Simulation summary

| compound | space group | case | method | remark | result | observed |
|---|---|---|---|---|---|---|
| KLaTiO4 | P4/nmm, #129 | -0.8% (001) biaxial strain | r2SCAN meta-GGA | - | V/N 14.1 Å³/atom | unstrained KLaTiO4 (P4/nmm): volume 14.20 Å³/atom (298 K, diffraction) |
| TaNbO5 | Pm, #6 | +0.75% [001] uniaxial strain | DFT (PBE) | doubtful: the cell's symmetry or starting geometry may have kept it from a lower structure | V/N 14.1 Å³/atom | - |
| Mn2NiZnAl4 | Pmmm, #47 | -4.5% (001) biaxial strain | DFT (PBE) | - | unit cell dimension a 2.682 Å; unit-cell edge length b 5.360 Å; c lattice constant 7.294 Å; density 5.414 g cm⁻³; average nearest-neighbor distance 2.605 Å; d_min(Mn–first shell) 2.579 Å | - |
| Ni2InBi | Pmm2, #25 | at p = 4 GPa | DFT (PBE) | - | calculated electronic band gap 0.00 eV | - |
| Ba2PbSn3O9 | P4/mmm, #123 | +2% [100] uniaxial strain | r2SCAN meta-GGA | - | strain energy per atom 3.816 meV atom⁻¹; tension-positive uniaxial stress 4.489 GPa | - |
| WMo2N3 | P-3m1 | -3% uniaxial strain along [1-100] | DFT (PBEsol) | - | D(E) averaged from about 0.4 eV below to about 0.4 eV above EF 0.457 states/eV per atom; strain energy per atom 15.83 meV atom⁻¹; tension-positive uniaxial stress -17.18 GPa | - |
| HfSTe | - | two-dimensional crystal, +1% in-plane biaxial strain | MS2 | - | strain energy per atom 0.970 meV atom⁻¹; mean in-plane stress (σxx + σyy)/2 (negative in compression) 0.698 N/m | - |
| Mo3Si | Pm-3n | on the lattice of Cr3Si | DFT (PBE) | - | average nearest-neighbor distance 2.322 Å; average Mo-site bond length (14 nearest neighbors) 2.621 Å | - |
| WMo3N4 | Fmm2, #42 | - | PET-MAD-S 1.6 (machine-learned potential) | - | V/N 10.1 Å³/atom | - |
| BaCu3Ga4 | P4/mmm, #123 | +1.5% (001) biaxial strain | PW91 | - | D(E) averaged from about 0.2 eV below to about 0.2 eV above EF 0.453 states/eV per atom | - |
| Ge7Si5 | P3m1 | +1.5% biaxial strain in the (10-10) plane | GFN1-xTB (tight binding) | - | V/N 23.8 Å³/atom | - |
| Ba2HfZrO6 | P4/mmm, #123 | -0.8% (110) biaxial strain | DFT (PBEsol) | without LO-TO splitting | top zone-centre optical mode 763 cm⁻¹ | - |
| Zr2Al | I4/mcm, #140 | - | PET-OMat-S (machine-learned potential) | - | V/N 21.0 Å³/atom | - |
| mercury indium sulfide (HgIn2S4) | P-42m, #111 | - | PET-OMAD-S+D3(BJ) (machine-learned potential) | - | elastic stiffness coefficient c44 24.48 GPa; Poisson's ratio (Hill) 0.297; longitudinal wave velocity of the polycrystalline aggregate 3.350 km/s; polycrystalline shear wave velocity 1.799 km/s; elastic Debye temperature θD 207.2 K | - |
| NbOI2 | C2 | -1% uniaxial strain along [001] | DFT-LDA | doubtful | strain energy per atom 0.773 meV atom⁻¹; tension-positive uniaxial stress -0.972 GPa | - |
| PbSnO2 | Cmc21 | at 4.5 GPa | PBE+rVV10L | doubtful | reciprocal of the direction-averaged inverse hole effective mass 2.083 m_0 | - |